formula  symmetry  case  functional  remark  result  expt.
ZrMn2O6  P-31m, trigonal  -  mTASK  not the ground state  magnetic moment 0.67 μB/atom  -
SrLa2SnO6  R-3  -3% uniaxial strain along [11-20]  r2SCAN+SOC  -  elastic strain energy 6.437 meV atom⁻¹; tension-positive uniaxial stress -4.263 GPa  -
Sr2AgSb  R-3m, rhombohedral  -  LAK  doubtful: the gap is so narrow that the bands may be inverted  orientationally averaged effective hole mass (harmonic average) 0.091 m_0  -
Mg4Pd2SnGe  P-6m2  -  DFT-PBEsol  -  DOS within ~0.2 eV of EF 0.248 states/eV per atom; VRH shear modulus G 38.15 GPa; Young's modulus (Voigt–Reuss–Hill average) 98.89 GPa; c11 159.6 GPa; c12 93.70 GPa; c13 26.43 GPa  -
GaNbF6  Fm-3m  -  PET-MAD-S 1.6 (machine-learned potential)  -  softest optical mode frequency at q = 0 (negative if unstable) -36.67 1/cm  -
Ag3PS4  Pmn21, orthorhombic  +0.5% biaxial strain in the (100) plane  HISS  -  calculated Eg 2.78 eV  unstrained Ag3PS4 (Pmn21): band gap = 2.43 eV (powder, diffuse reflectance)
Ta5Cr  C2/m, monoclinic  -1% uniaxial strain along [001]  DFT-HSE06  -  volume per atom 17.0 Å³ per atom  -
Hf2GeN  P63/mmc  -1.2% biaxial strain in the (0001) plane  rev-vdW-DF2  -  DOS within ~0.2 eV of EF 0.343 states/eV per atom; elastic strain energy 2.531 meV atom⁻¹; mean in-plane normal stress in the tension-positive convention -2.457 GPa  -